| formula | symmetry | case | method | remark | result | observed |
|---|---|---|---|---|---|---|
| ordered Si0.25Ge0.75O2 | Immm | - | PBE+D3(BJ) | - | calculated largest gap near E_F 2.145 eV; calculated HOMO-LUMO gap 2.145 eV | - |
| SrAu5 | P6/mmm | - | revPBE | - | calculated energy band gap 0.00 eV | - |
| ordered In0.5Ga0.5N (100) | Pmn21 | 10.2 Å thick film | HSE06@PBE | - | calculated minimum direct energy gap 1.655 eV | In0.5Ga0.5N (alloy, wurtzite, P63mc): band gap 1.75 eV (film, 295 K, optical absorption) |
| rock-salt ZnO | Fm-3m | (110) surface, 15.1 Å film | DFT-HSE06 | - | VBM depth below vacuum 6.18 eV | ZnO (P63mc): ionisation energy 7.82 eV (photoemission threshold) |
| LaAlRu | Imma | neutral Al-on-Ru antisite, under +2.25% of biaxial strain in the (001) plane (on the ordered crystal's own axes), 24-atom cell, from the pure elements | revPBE | doubtful: it includes the strain energy of another functional's geometry | energy of formation 0.63 eV | - |
| Ga2GeSiO7 (010) | Cm | 8.1 Å thick film | r²SCAN+D3(BJ) | - | γ_surf 1.65 J/m² | - |
| ordered Hg0.5Cd0.5Te | P-4m2 | - | Stillinger-Weber (force field) | - | Voigt–Reuss–Hill shear modulus 17.07 GPa; E_Hill 45.15 GPa; second-order elastic constant C11 67.39 GPa; second-order elastic constant C12 26.27 GPa; second-order elastic constant C13 33.76 GPa; second-order elastic constant C33 59.77 GPa | - |
| ordered InSe0.75S0.25 | P3m1 | chlorine on the sulfur site (Cl_S), substituted fraction x = 1/4 | PBE+D3(BJ) | - | cell parameter a 4.018 Å; c 16.67 Å; average distance from the impurity site to the 3 nearest atoms 2.751 Å; atomic volume change ΔΩ/Ω_0 0.910 % | - |
| orthorhombic chromium(II) iodide | - | - | r²SCAN+rVV10 | - | maximum site-projected spin moment 3.837 Bohr magnetons | ordered moment 2.95 μB (for Cr, 8 K, time-of-flight neutron powder diffraction) |
| Li3AgCl3Br | I4mm | (100) surface, 12.9 Å film | DFT-PBE | - | E_vac − E_CBM 3.20 eV | - |
| scheelite lanthanum niobate (001) | - | 8.6 Å thick film | optB88-vdW | - | VBM depth below vacuum 6.83 eV | - |
| CdZnSSe (11-20) | R3m | 8.1 Å thick film | Stillinger-Weber (force field) | - | γ_surf 0.93 J/m² | - |